Simulation summary

Calculations on K4CeTb3S8 (#166) with HSE06 (remark: 4f levels left out) yield a computed band gap of 2.81 eV.

With r2SCAN, we obtain for Y4Rh2IrCu (P4/mmm) a colour CIELAB (L*) of 72, a colour CIELAB (a*) of 9, a colour CIELAB (b*) of 6 and a colour CIELAB (C*) of 11.

Calculations on Cs4GaCl5 (#79) with r2SCAN+rVV10 yield a formation energy of -1.99 eV/atom.

Calculations on UNiSb2 (#129) with r2SCAN yield a states at Fermi level with spin-orbit coupling of 0.71 per eV per atom.

Calculations on Cs2ThBr5Cl (#107) with r2SCAN+rVV10 yield an energy above hull of 10 meV/atom, a cohesive energy of 4.01 eV/atom, a density of 4.60 g/cm³ and a formation energy with spin-orbit coupling of -2.157 eV/atom.

With r2SCAN, we obtain for Sc6NS2 (P21/c) an interband ε2 (3 eV) of 6.9 and an interband ε2 (5 eV) of 7.0.

Calculations on CaLu2O4 (Cmcm) with r2SCAN yield a hole mass (along c) of 0.74 m_e, a hole mass (along b) of 4.8 m_e and a hole mass (along a) of 8.1 m_e.

Calculations on CaIr3Si2 (#191) with r2SCAN yield a wavelength (dip in reflectance) of 560 nm and a reflectance (dip in reflectance) of 57 %.

Calculations on Cs2Hg2I4Br2·H2O (#7) with r2SCAN+rVV10 yield a volume of 33.0 Å³/atom. Measurements on it find a volume of 34.30 Å³/atom (296 K, diffraction).

Calculations on ZrPd6Au (#123) with r2SCAN yield a states at the Fermi level of 0.52 per eV per atom.

With r2SCAN, we obtain for YScW2C3 (#8) a width of hyperbolic range of 0.00 eV and a mean interband ε2 from 800 to 2500 nm of 35.

With r2SCAN, we obtain for K2ZrTeO6 (#225) a mean electron effective mass of 0.42 m_e.

Calculations on Ag3CuF8 (#21) with HSE06 yield a computed band gap of 1.17 eV.

Calculations on Cs3Cu2MnCl8 (P21/m) with r2SCAN+U+rVV10 yield an electrons per atom (filled shells, Cl 3p) of 5.7 and a band centre from the Fermi level (filled shells, Cl 3p) of -3.08 eV.

With r2SCAN, we obtain for SnP2N4 (#35) a gap slope with pressure of -19.2 meV/GPa, a computed gap slope with log volume of 1.52 eV and a hydrostatic bulk modulus of 79.5 GPa.

Calculations on CaCuGe2O6 (P21/c) with r2SCAN shifted to the HSE06 gap yield a refractive index at 589 nm (at 39° from c) of 1.80, a refractive index at 589 nm (along b) of 1.82 and a refractive index at 589 nm (at 25° from a) of 1.85.

With r2SCAN+U, we obtain for CaInCr2O8 (I-4m2) an electrons per atom (filled shells, O 2p) of 4.8 and a band centre from the valence band top (filled shells, O 2p) of -4.01 eV.

Calculations on Ag7Ga3 (C2/m) with r2SCAN (remark: metallic, and in good metals electrons carry most of the heat) yield a bulk over shear modulus of 4.53, a longitudinal sound speed of 3.60 km/s, a transverse sound speed of 1.49 km/s, a mean sound speed of 1.68 km/s, a Debye temperature of 195 K and a minimum lattice thermal conductivity of 0.56 W/(m K).

Calculations on Ba2YZn6 (#191) with r2SCAN yield a colour CIELAB (L*) of 82, a colour CIELAB (a*) of 4, a colour CIELAB (b*) of 14 and a colour CIELAB (C*) of 15.

With r2SCAN, we obtain for MnPt2Sn4 (#166) a plasma frequency of 4.08 eV, a rms Fermi velocity of 7.77 ×10⁵ m/s, a resistivity times mean free path of 23.6 ×10⁻¹⁶ Ω m², a lowest plasma frequency of 2.00 eV, a highest plasma frequency of 4.79 eV and a resistivity times mean free path along best axis of 17.1 ×10⁻¹⁶ Ω m².

Calculations on PtGeAs (#14) with r2SCAN yield a bulk modulus of 138 GPa.

Calculations on NaNi(SO4)F·2H2O (#11) with r2SCAN+U yield an elastic constant (C46) of -9.5 GPa.

Calculations on BaSrIrCu (#160) with r2SCAN+rVV10 yield a states at the Fermi level per eV per atom of its element (Ba 5d) of 0.27, a states at the Fermi level per eV per atom of its element (Sr 4d) of 0.22, a states at the Fermi level per eV per atom of its element (Ir 5d) of 0.46 and a states at the Fermi level per eV per atom of its element (Cu 3d) of 0.24.

Calculations on TaPd8 (#139) with r2SCAN yield a bulk modulus of 199 GPa.

Calculations on Rh4Zn (#87) with r2SCAN yield an elastic constant (C16) of -31.3 GPa.

Calculations on Zr4TiCu (#123) with r2SCAN yield a resistivity times mean free path along worst axis of 17.5 ×10⁻¹⁶ Ω m².

Calculations on Ta4Nb5W2 (P-1) with r2SCAN yield a field gradient Vzz (W) of -4.87 ×10²¹ V/m² and a field gradient's asymmetry (W) of 0.84.

Calculations on FeGaAl (#107) with r2SCAN yield a mean Bader basin volume (Fe) of 16.3 Å³, a mean Bader basin volume (Ga) of 15.4 Å³ and a mean Bader basin volume (Al) of 7.1 Å³.

With r2SCAN, we obtain for Sr2RuGa2 (#12) a width of hyperbolic range of 0.00 eV and a mean interband ε2 from 800 to 2500 nm of 26.

Calculations on Sr2Pt2O7 (#227) with r2SCAN yield a volume of 13.1 Å³/atom.

With r2SCAN+rVV10, we obtain for La6BiSb3As2 (#12) a states at the Fermi level per eV per atom of its element (La 5d) of 0.059, a states at the Fermi level per eV per atom of its element (La 4f) of 0.016, a states at the Fermi level per eV per atom of its element (Bi 6s) of 0.00, a states at the Fermi level per eV per atom of its element (Bi 6p) of 0.095, a states at the Fermi level per eV per atom of its element (Sb 5s) of 0.00 and a states at the Fermi level per eV per atom of its element (Sb 5p) of 0.064.

Calculations on La2NiPt4Sn3 (#115) with r2SCAN yield a states at the Fermi level of 0.71 per eV per atom.